{"compound": "In2B4PSb5", "space_group": "P3m1, No. 156", "system": "-1.5% biaxial strain parallel to (0001)", "method": "LDA", "average DOS within approximately ±0.4 eV of the Fermi level [states/eV per atom]": 0.323}
{"compound": "Ti3NbSe8", "space_group": "P-3m1, No. 164", "method": "HSE06", "average DOS within approximately ±0.4 eV of the Fermi level [states/eV per atom]": 0.264}
{"compound": "Ir2Pb", "space_group": "Pnma, No. 62", "system": "lattice fixed to that of Ir2Sn", "method": "r²SCAN", "average DOS within approximately ±0.4 eV of the Fermi level [states/eV per atom]": 0.514, "GH [GPa]": 77.06, "E_Hill [GPa]": 211.8, "νH": 0.374, "longitudinal wave velocity of the polycrystalline aggregate [km/s]": 4.338, "polycrystalline transverse sound velocity [km/s]": 1.943}
{"compound": "Ga3Sb4BN8", "space_group": "P3m1", "method": "r²SCAN", "average DOS within approximately ±0.4 eV of the Fermi level [states/eV per atom]": 0.237}
{"compound": "Cd6SnSSe6", "space_group": "R3m", "system": "on the lattice of Pb6SnSSe6", "method": "LDA", "remark": "doubtful: a control may not isolate what it is meant to, or may not be quite as described", "average DOS within approximately ±0.4 eV of the Fermi level [states/eV per atom]": 0.074}
{"compound": "In8NAs4Sb3", "space_group": "R3m, No. 160", "method": "vdW-DF3-opt2", "average DOS within approximately ±0.4 eV of the Fermi level [states/eV per atom]": 0.116}
{"compound": "Pt5S5O3", "space_group": "Cm, No. 8", "method": "optB86b-vdW", "average DOS within approximately ±0.4 eV of the Fermi level [states/eV per atom]": 0.344}
{"compound": "VPt4Se10", "space_group": "C2/m, No. 12", "method": "MVS", "average DOS within approximately ±0.4 eV of the Fermi level [states/eV per atom]": 0.278, "spin polarisation near the Fermi level [%]": 61.03, "largest single-site spin moment (m_max) [Bohr magnetons]": 1.522}
{"compound": "bismuth iridate pyrochlore", "system": "-1.5% biaxial strain parallel to (111)", "method": "r²SCAN", "average DOS within approximately ±0.4 eV of the Fermi level [states/eV per atom]": 0.326, "ΔE vs. the undeformed cell [meV per atom]": 6.373, "mean in-plane normal stress in the tension-positive convention [GPa]": -5.324}
{"compound": "tetragonal Nb5Ge3", "system": "P = 5 GPa", "method": "HSEsol", "average DOS within approximately ±0.4 eV of the Fermi level [states/eV per atom]": 0.332}
{"compound": "TiTa2W8", "space_group": "C2/m, No. 12", "method": "SOGGA11", "average DOS within approximately ±0.4 eV of the Fermi level [states/eV per atom]": 0.547}
{"compound": "Mn3Pt", "space_group": "P-4m2, No. 115", "system": "ε_[100] = +0.8%, uniaxial", "method": "r²SCAN", "average DOS within approximately ±0.4 eV of the Fermi level [states/eV per atom]": 0.619, "largest single-site spin moment (m_max) [Bohr magnetons]": 3.501, "expt.": "unstrained Mn3Pt (phase not stated): ordered moment 3 μB (for Mn, 77 K, atomically ordered)"}
{"compound": "Y3MoO6", "space_group": "R-3, No. 148", "method": "r²SCAN", "remark": "doubtful: a missing or small moment may come from starting with too little spin, or none", "average DOS within approximately ±0.4 eV of the Fermi level [states/eV per atom]": 0.569}
{"compound": "Ta6ZnAu", "space_group": "P4/mmm, No. 123", "method": "r²SCAN", "average DOS within approximately ±0.4 eV of the Fermi level [states/eV per atom]": 0.764}
{"compound": "C26H12Br4GaS14", "space_group": "P2_1/m, No. 11", "system": "+0.8% biaxial strain parallel to (001)", "method": "r²SCAN", "average DOS within approximately ±0.4 eV of the Fermi level [states/eV per atom]": 0.056}
{"compound": "Cu2PtNiAl4", "space_group": "Pmmm, No. 47", "method": "r2SCAN+rVV10", "average DOS within approximately ±0.4 eV of the Fermi level [states/eV per atom]": 0.234, "relative energy E_rel (reference: P4/mmm ordering) [meV per atom]": 10.96}
{"compound": "TaFeN4", "space_group": "P21212", "method": "OFR2", "average DOS within approximately ±0.4 eV of the Fermi level [states/eV per atom]": 0.475}
{"compound": "ZrNbCu2Sn4", "space_group": "Cm", "method": "GGA-PBEsol", "average DOS within approximately ±0.4 eV of the Fermi level [states/eV per atom]": 0.336}
{"compound": "Mo2Re2SSe7", "space_group": "Cm", "method": "LDA", "average DOS within approximately ±0.4 eV of the Fermi level [states/eV per atom]": 0.200}
{"compound": "Sc4AsTeSe3", "space_group": "P1, No. 1", "system": "ordered variant in P1", "method": "GGA-PBEsol", "average DOS within approximately ±0.4 eV of the Fermi level [states/eV per atom]": 0.315, "relative energy E_rel (reference: Cm ordering) [meV per atom]": -5.845}
{"compound": "Zr3Hf5Si8", "space_group": "Pm, No. 6", "method": "GGA-PBEsol", "average DOS within approximately ±0.4 eV of the Fermi level [states/eV per atom]": 0.286}
{"compound": "NpCu4Al8", "space_group": "I4/mmm, No. 139", "system": "(001) biaxial strain, ε∥ = +4.5%, ε⊥ = 0", "method": "GGA-PBEsol", "remark": "doubtful", "average DOS within approximately ±0.4 eV of the Fermi level [states/eV per atom]": 0.709, "ΔE vs. the undeformed cell [meV per atom]": 46.84}
{"compound": "Y6Ag4AlGa", "space_group": "C2/m, No. 12", "system": "(010) biaxial strain, ε∥ = +2.4%, ε⊥ = 0", "method": "LDA", "average DOS within approximately ±0.4 eV of the Fermi level [states/eV per atom]": 0.910}
{"compound": "InSb2Se4", "space_group": "C2/m, No. 12", "system": "C2/m configuration, 40% heteroatomic pairs", "method": "optB88-vdW", "average DOS within approximately ±0.4 eV of the Fermi level [states/eV per atom]": 0.365}
{"compound": "TaIr3", "space_group": "R-3m, No. 166", "method": "rev-vdW-DF2", "average DOS within approximately ±0.4 eV of the Fermi level [states/eV per atom]": 0.397}
{"compound": "CaYSe2", "space_group": "Fd-3m, No. 227", "method": "GGA-PBEsol", "average DOS within approximately ±0.4 eV of the Fermi level [states/eV per atom]": 0.350, "relative energy E_rel (reference: P4/mmm ordering) [meV per atom]": -2.306}
{"compound": "BaV3O8", "space_group": "C2/m, No. 12", "system": "+2% biaxial strain parallel to (001)", "method": "GGA-PBEsol", "remark": "doubtful: the average over energy may be far from the value at the Fermi level itself, and can even change the other way", "average DOS within approximately ±0.4 eV of the Fermi level [states/eV per atom]": 0.305}
{"compound": "Ti6RuTeSe", "space_group": "P-62c, No. 190", "method": "GGA-PBEsol", "average DOS within approximately ±0.4 eV of the Fermi level [states/eV per atom]": 0.944, "GH [GPa]": 61.68, "E_Hill [GPa]": 161.4, "max. Γ phonon freq. (computed cell) [cm^-1]": 311.1, "relative energy E_rel (reference: P-6 ordering) [meV per atom]": 19.80, "νH": 0.309}
{"compound": "In3Ga3PSb5", "space_group": "Pmm2", "system": "-3.6% biaxial strain in the (001) plane", "method": "TM", "average DOS within approximately ±0.4 eV of the Fermi level [states/eV per atom]": 0.356}
{"compound": "Ta6W5Nb", "space_group": "Immm, No. 71", "system": "-1% biaxial strain parallel to (001)", "method": "r2SCAN+SOC", "average DOS within approximately ±0.4 eV of the Fermi level [states/eV per atom]": 0.848}
{"compound": "USb2", "space_group": "P4/nmm", "system": "+1.5% uniaxial strain along [100]", "method": "LDA", "average DOS within approximately ±0.4 eV of the Fermi level [states/eV per atom]": 2.221, "largest single-site spin moment (m_max) [Bohr magnetons]": 1.678, "ΔE vs. the undeformed cell [meV per atom]": 1.186, "uniaxial normal stress (compression negative) [GPa]": 1.023, "expt.": "USb2 (P4/nmm): ordered moment 1.9 μB (for U, at a low temperature, by neutron diffraction, on a single crystal)"}
{"compound": "Sr2Mn3Bi2O2", "space_group": "I4/mmm", "system": "spins ferromagnetic", "method": "SOGGA11", "average DOS within approximately ±0.4 eV of the Fermi level [states/eV per atom]": 0.555, "spin polarisation near the Fermi level [%]": -7.78, "largest single-site spin moment (m_max) [Bohr magnetons]": 3.812}